DFT results

According to vdW-DF-C09, L12 Pd3Sn has a volume of 15.9 Å³/atom. Measurements on it find a volume of 15.61 Å³/atom (diffraction). At the rev-vdW-DF2 level, tetragonal BaIn2O4 (#139) shows a computed band gap of 1.00 eV. Measurements on BaIn2O4 (monoclinic, P21/c) find a band gap of 2.8 eV (powder, diffuse reflectance). According to r²SCAN, hexagonal Sc3Co2Al4 (#174) (ferromagnetic (0001) planes stacked antiferromagnetically) has a density of states within about 0.2 eV of the Fermi level of 0.437 states/eV per atom, a spin polarisation near the Fermi level of -11.08 %, a largest spin moment on one atom of 0.914 μB and an energy relative to the ferromagnetic start of -14.70 meV per Co atom. According to HSE06+BSE, trigonal La3LuSc2O9 (#156) (biaxially strained by -3% in the (0001) plane) has a refractive index at 589 nm with excitons of 2.185. At the CHGNet 0.3.0 (machine-learned potential) level, monoclinic Na3Mn2BiO6 (#12) (pressure: 15 GPa) shows a volume of 11.0 Å³/atom. According to MACE-MPA-0 (machine-learned potential), hexagonal LaCeCu2Ge2 (#187) has a formation energy of -0.63 eV/atom. At the r²SCAN level, rhombohedral Ga7N2P2Sb3 (#160) (at the lattice parameters of In7N2P2Sb3) shows a mean distance to the nearest neighbour of 2.331 Å and a mean distance from the Ga site to its first shell of neighbours of 2.503 Å. According to PBEsol, trigonal Ge4Si7C (#156) (biaxially strained by +0.75% in the (0001) plane) has a volume of 19.6 Å³/atom. According to AM05, hexagonal BaPdO3 (#186) has a formation energy of -1.43 eV/atom. At the WC level, cubic HfCrRuAl (#216) (biaxially strained by +2.4% in the (111) plane) (remark: doubtful: the k-mesh, or the interpolation on it, may be too coarse) shows a net magnetic moment of 0.75 μB/atom. At the r²SCAN level, VBO3 (R-3) (remark: not the ground state; doubtful) shows a computed smallest direct gap of 1.173 eV. At the MACE-MPA-0 (machine-learned potential) level, orthorhombic CsMg3CdAs3 (#25) (remark: without LO-TO splitting) shows a highest zone-center phonon frequency of 273 cm-1. At the MACE-MPA-0 (machine-learned potential) level, rhombohedral ScInO3 (#148) shows a lowest optical phonon at the zone centre (negative if imaginary) of 116.2 cm⁻¹. According to evGW@r²SCAN, Cs2AgBiCl6 double perovskite (Fm-3m) has a computed band gap of 4.06 eV. Experiment gives Cs2AgBiCl6 (Fm-3m) a band gap of 2.77 eV (elpasolite (double perovskite), powder, indirect). According to r²SCAN, orthorhombic CoPtNiSi3 (#25) has a longest distance from Ni to its first shell of neighbours of 2.505 Å. According to HSE06+D3(BJ), monoclinic ZrSeTe (#12) (remark: doubtful: it includes the strain energy of another functional's geometry) has an energy relative to the P1 structure of -4.03 meV/atom.